First-principles data

We ran DFT-HSE06 on Cs2PdHgBr6 (I4/mmm, no. 139) and found that its lattice constant a is 8.001 Å, its lattice constant c is 11.44 Å, its density is 4.772 g/cm³ and its mean distance to the nearest neighbour is 2.768 Å.
When Cd6LaSc (P4/mmm, no. 123) is calculated with DFT-PBEsol, the density of states within about 0.2 eV of the Fermi level is 0.392 states/eV per atom.
When Li2BeSi (F-43m, no. 216) is calculated with DFT-r2SCAN, the hole mass (harmonic mean over directions) is 0.111 m_e.
We ran DFT-r2SCAN on SrLaAgSe3 (C2/m, no. 12) (+1.5% biaxial strain in the (010) plane, other dimensions held) and found that its energy relative to the unstrained cell is 3.883 meV/atom and its mean in-plane stress, positive in tension is 1.502 GPa.
When Sc2B3N5 (I-4m2) is calculated with SCAN+rVV10 (remark: doubtful), the hole mass (harmonic mean over directions) is 1.035 m_e.
We ran DFT-r2SCAN on CaMnAlIn2 (P4/mmm, no. 123) (remark: not the ground state; doubtful) and found that its energy of formation is -0.01 eV/atom.
When 4H-Ag (P63/mmc) (-3% uniaxial strain along [0001]) is calculated with SCC-DFTB (tight binding), the calculated band gap is 0.00 eV. Measurements on unstrained Ag (Fm-3m) find a band gap of 0 eV (a metal, no gap).
We ran v2-sregTM on Y2Ni3MnGe4 (P-4m2) (-2.4% biaxial strain in the (001) plane) and found that its density of states within about 0.2 eV of the Fermi level is 0.541 states/eV per atom and its largest spin moment on one atom is 3.117 μB.